[r²SCAN+D4] AgCu9 in C2/m: calculated band gap = 0.00 eV
[r2SCAN] MnNi3 in R-3m, (0001) surface, 4.0 Å film: calculated band gap = 0.00 eV; vs measured: bulk MnNi3 (ordered fcc, Pm-3m): band gap 0 eV (metallic, no gap)
[HSE06+D3(BJ)] Sb2SSe2 in C2/m (remark: doubtful: the gap is so narrow that the bands may be crossed or inverted): calculated band gap = 0.04 eV; vs measured: Sb2SSe2 (alloy, Pnma): band gap 1.25 eV (nanostructure, optical absorption)
[HISS] LaAuAs(11-20) slab in P3m1, d_slab = 6.6 Å: calculated band gap = 0.00 eV
[HISS] La2Ni3PtSi3Ge in P-4m2: calculated band gap = 0.00 eV
[HSE06] SrBi2S6 in P-31m: calculated band gap = 0.78 eV
[HSE06] Ir6NiGa5(001) slab in Immm, d_slab = 6.4 Å: calculated band gap = 0.00 eV
[PBEsol] SrMg2As2 in P-3m1: calculated band gap = 1.24 eV
[HISS] Rb2CaZn2Se4 in C2/m: calculated band gap = 3.18 eV
[HSE06] VCo4Al5(110) slab in P4/mmm, d_slab = 4.0 Å: calculated band gap = 0.00 eV
[r2SCAN] La2Sc2Ge2C in I4/mmm: calculated band gap = 0.00 eV
[HSE12] Mn2FeGa in Fm-3m, (110) surface, 8.2 Å film: calculated band gap = 0.00 eV